DFT results

Task: estimate the r2SCAN0 result for wurtz-kesterite Li2Se4SnZn.
Answer: heat of formation -1.0 eV per atom

Task: estimate the PBE+D3 result for CeRu2Si2 (No. 139).
Answer: lattice constant a 4.158 Å and c-axis length 9.576 Å
When it is measured, a = 4.185, c = 9.794 Å (diffraction).

Q: What does r2SCAN0 give for orthorhombic lanthanum indate (No. 62)?
A: The computed E_g^dir is 5.62 eV.

Task: estimate the SCAN result for cubic GaMo4S8.
Answer: mean atomic volume 18 Å³ per atom
As measured, GaMo4S8 (F-43m) has a volume of 17.77 Å³/atom (diffraction).

Q: What does LDA give for Cr2N (dichromium nitride) (No. 162)?
A: The magnetization M is 0.0 μB per atom.

Task: estimate the vdW-DF3-opt2 result for K2Sn2S5 (C2/c).
Answer: mean atomic volume 26 Å³ per atom

Q: What does r2SCAN0 give for In2Te3 (Imm2)?
A: The heat of formation is -0.5 eV per atom.
In the lab, In2Te3 (F-43m) shows a formation enthalpy of -191.7 kJ/mol.

Task: estimate the BEEF-vdW result for Ni3Sn4 (No. 12).
Answer: bulk modulus B_0 90 GPa

Q: What does r2SCAN-L give for Ag5CsTe3 (No. 136)?
A: The lattice constant a is 14.850 Å and the c-axis length is 4.629 Å.
Experiment gives it a = 14.67, c = 4.6 Å.

Task: estimate the HSE06+D3 result for FeSiO3 (Pbca) (remark: D3 may have made this false).
Answer: computed E_g^dir 3.27 eV

Q: What does HSE06+D3 give for Bi2I4O13 (No. 19)?
A: The lattice constant a is 5.652 Å, the lattice constant b is 12.261 Å and the c-axis length is 16.688 Å.
As measured, Bi2I4O13 (P212121) has a = 5.683, b = 12.394, c = 16.849 Å (163 K, diffraction, on the paper's own axes).

Task: estimate the OFR2 result for Heusler Co2MnSi (Fm-3m).
Answer: spin moment at the Co site 1.10 μB and spin moment at the Mn site 2.90 μB
Experiment gives Co2MnSi (Fm-3m) an ordered moment of 0.75 μB (Heusler, for Co) and an ordered moment of 3.6 μB (L21, for Mn).

Q: What does rVV10 give for TbN (terbium nitride) (No. 225)?
A: The effective isotropic shear modulus μ is 119 GPa, the tensile modulus (isotropic) is 286 GPa, the isotropic Poisson ratio ν is 0.200, the elastic stiffness constant C11 is 325 GPa, the elastic stiffness constant C12 is 76.5 GPa and the elastic stiffness constant C13 is 76.5 GPa.

Q: What does optB88-vdW give for monoclinic chlorate of potash?
A: The computed E_g^dir is 5.31 eV.
In the lab, KClO3 (P21/m) shows a band gap of 8.0 eV (reflection and photoemission yield spectra).

Task: estimate the optB86b-vdW result for CuMnO2 (C2/m).
Answer: bulk modulus B_0 117 GPa
Measurements on it find a bulk modulus of 116 GPa (monoclinic distorted delafossite, powder, synchrotron XRD in diamond anvil cell).

Q: What does LAK give for zircon-type thulium phosphate?
A: The lattice constant a is 6.829 Å and the c-axis length is 5.981 Å.
Measurements on it find a = 6.83, c = 5.98 Å (xenotime, single crystal, single-crystal X-ray diffraction).

Q: What does PET-MAD, Reuss's bound at 300 K, on a structure that the potential relaxed and DFT didn't give for spinel Sn3N4 (Fd-3m)?
A: The bulk modulus B_0 is 179 GPa.
Experimentally, it has a bulk modulus of 158 GPa (powder, high-pressure X-ray diffraction in argon).

Q: What does PBE+D3 give for EuB6 (europium hexaboride) (No. 221)?
A: The heat of formation is -0.5 eV per atom.

Task: estimate the rev-vdW-DF2 result for Mn5Si3O12 (Ia-3d).
Answer: spin moment at the Mn site 4.25 μB

Q: What does AFQMC, under hydrostatic pressure give for rock-salt SrO (Fm-3m) (on the r2SCAN structure) (remark: in a supercell of 8 atoms, carried to the infinite crystal by the RPA)?
A: The bulk modulus B_0 is 96 GPa.
Experiment gives it a bulk modulus of 91 GPa (halite, 298 K, isothermal).

Task: estimate the r2SCAN result for BaZnP2O7 (barium zinc pyrophosphate) (No. 2).
Answer: energy required to separate the solid into free neutral atoms 5.37 eV per atom

Q: What does HSEsol give for SrGa2O4 (strontium gallate) (No. 14)?
A: The heat of formation is -2.4 eV per atom.

Q: What does optB88-vdW give for Eu2ZnGe2OS6 (P-421m)?
A: The mean atomic volume is 23 Å³ per atom.

Task: estimate the revPBE+D3 result for LiF (Fm-3m).
Answer: low-frequency dielectric constant 9
When it is measured, the static permittivity is 8.8.